First-principles data

With GGA-PBE, we obtain for GaAl2PSb2 (Cm, #8) (remark: doubtful) a hole effective mass (harmonic mean over directions) of 0.162 mₑ. Calculations on defect chalcopyrite ZnGa2Te4 (I-4, #82) with r²SCAN yield a hole effective mass (harmonic mean over directions) of 0.233 mₑ. With GGA-PBEsol, we obtain for GaBAs2 (R3m) (-1.5% uniaxial strain along [0001]) (remark: doubtful: the gap is so narrow that the bands may be inverted) a hole effective mass (harmonic mean over directions) of 0.141 mₑ. Calculations on ScInN2 (R-3m) (+5.4% shear strain between [0001] and [1-100]) with r²SCAN (remark: doubtful) yield a hole effective mass (harmonic mean over directions) of 0.425 mₑ. Calculations on InAl2SbAs2 (I-4m2) with r²SCAN yield a hole effective mass (harmonic mean over directions) of 0.178 mₑ. With r²SCAN, we obtain for MgHgS2 (P-4m2) (+1% biaxial strain in the (001) plane) a hole effective mass (harmonic mean over directions) of 0.419 mₑ, an E_strain of 0.673 meV/atom and a ⟨σ_∥⟩ (tension positive) of 0.465 GPa. With GGA-PBE, we obtain for alpha-LiFeO2-type LiInO2 (under biaxial strain of +2% in the (001) plane, other dimensions fixed) (remark: doubtful) a hole effective mass (harmonic mean over directions) of 1.473 mₑ. With WC, we obtain for HfNiGe (F-43m) a hole effective mass (harmonic mean over directions) of 0.532 mₑ, a Voigt–Reuss–Hill shear modulus of 88.83 GPa, an isotropic Young's modulus in the Voigt–Reuss–Hill (VRH) scheme of 224.5 GPa, a second-order elastic constant C11 of 271.5 GPa and a second-order elastic constant C12 of 101.8 GPa. Calculations on antifluorite Na2Se with AM05 yield a hole effective mass (harmonic mean over directions) of 0.783 mₑ. Calculations on zinc-blende AlAs (F-43m, #216) (uniaxial [110] strain of -3.6%) with LDA yield a hole effective mass (harmonic mean over directions) of 0.228 mₑ. Calculations on chalcopyrite-type LiPN2 (at 10 GPa) with GGA-PBEsol yield a hole effective mass (harmonic mean over directions) of 1.223 mₑ. With GGA-PBEsol, we obtain for rutile SnO2 (P4_2/mnm, #136) (at 1.5 GPa) a hole effective mass (harmonic mean over directions) of 1.408 mₑ, a Voigt–Reuss–Hill shear modulus of 86.98 GPa, an isotropic Young's modulus in the Voigt–Reuss–Hill (VRH) scheme of 227.6 GPa, a second-order elastic constant C11 of 233.5 GPa and a second-order elastic constant C12 of 172.2 GPa. In experiments on SnO2 (P42/mnm) at ambient pressure, the Young's modulus is 236 GPa (298 K) and the C11 is 261.7 GPa (single crystal). In experiments on SnO2 (cassiterite (rutile structure), P42/mnm) at ambient pressure, the C12 is 177.2 GPa (298 K). In experiments on SnO2 (rutile, P42/mnm) at ambient pressure, the shear modulus is 101.8 GPa.